Calculated properties

Mg2CdZn2Se5 (R3m) was studied in PBEsol0, where its volume equals 24.8 Å³ per atom.
Ta$_6$O (C2/m) was studied in r2SCAN+SOC, where its volume equals 16.3 Å³ per atom.
Mn2Sn (I4/mmm) was studied in DFT-HSE06 (remark: doubtful: it relaxed to a cell whose proportions differ from the given one's by over 8%), where its volume equals 18.2 Å³ per atom. When Mn2Sn (P63/mmc) is measured, the volume is 15.48 Å³/atom (diffraction).
Ta$_2$Nb$_3$VC$_3$ (P3m1) was studied in DFT-HSE06, where its volume equals 13.3 Å³ per atom.
YAu (P6$_3$/mmc) was studied in DFT (LDA), where its volume equals 24.2 Å³ per atom. When YAu (Pm-3m) is measured, the volume is 22.54 Å³/atom (diffraction).
Within BEEF-vdW, PtRh$_3$ (Pmm2) is found to have a volume of 14.8 Å³ per atom.
Within r2SCAN+SOC, SrCaMgTe3 (C2/c) is found to have a volume of 32.2 Å³ per atom.
Within DFT-PBEsol, ordered MgSe$_{0.4}$Te$_{0.6}$ (I-4m2) (uniaxial strain ε = -0.8% along [001]) is found to have a volume of 30.2 Å³ per atom.